Calculated properties

Within PW91, a sheet of InSe (+0.75% equibiaxial in-plane strain) is found to have a VBM depth below vacuum of 5.9 eV.
Within BLYP, hexagonal LaBr3 is found to have a volume of 35 A^3/atom. When LaBr3 (P63/m) is measured, the volume is 30.98 Å³/atom (diffraction).
Al2PSb (space group R3m) was studied in PET-MAD-S 1.6 (machine-learned potential), where its volume equals 25 A^3/atom.
Cs2CdSeSO6 (space group R3m, rhombohedral) (under 3 GPa pressure) was studied in CHGNet 0.3.0 (machine-learned potential), where its volume equals 17 A^3/atom.
MgZnSe2 (space group P3m1, trigonal) (+0.75% [11-20] uniaxial strain) was studied in HSE06@PBE, where its theoretical VBM–CBM gap equals 2.5 eV.
Within DFT (PBE), Mn3Co6Ga2Sn (space group P-3m1, trigonal) (remark: doubtful) is found to have a magnetic moment of 0.5 μ_B/atom.
Au (space group Im-3m) was studied in RPBE, where its near-Fermi-level density of states (DOS, window half-width ≈ 0.2 eV) equals 0.292 states/eV per atom and its mean Fermi speed equals 13.78 10⁵ m/s.
Within DFT (PBEsol), CoCu4 (space group R-3m, rhombohedral) is found to have a near-Fermi-level density of states (DOS, window half-width ≈ 0.2 eV) of 0.569 states/eV per atom, a spin polarisation near the Fermi level of -45.73 % and a maximum local spin moment of 1.631 μ_B.
Cu3Au-type Pt3Sn was studied in LAK, where its volume equals 17 A^3/atom. Measurements on it find a volume of 16.00 Å³/atom (diffraction).
SiGe (space group Pm, monoclinic) ((001) in-plane biaxial strain of +1%) was studied in PET-OMAD-S (machine-learned potential), where its volume equals 22 A^3/atom.
Within WC, MgSnO2 (space group R-3m) is found to have a volume of 13 A^3/atom.
ZrTiSi2 (space group Pmc21, orthorhombic) ([001] axis strained by +2%, remaining dimensions unchanged) was studied in DFT (PBEsol), where its near-Fermi-level density of states (DOS, window half-width ≈ 0.2 eV) equals 0.311 states/eV per atom, its strain energy equals 4.346 meV atom⁻¹ and its uniaxial stress σ (positive in tension) equals 4.381 GPa.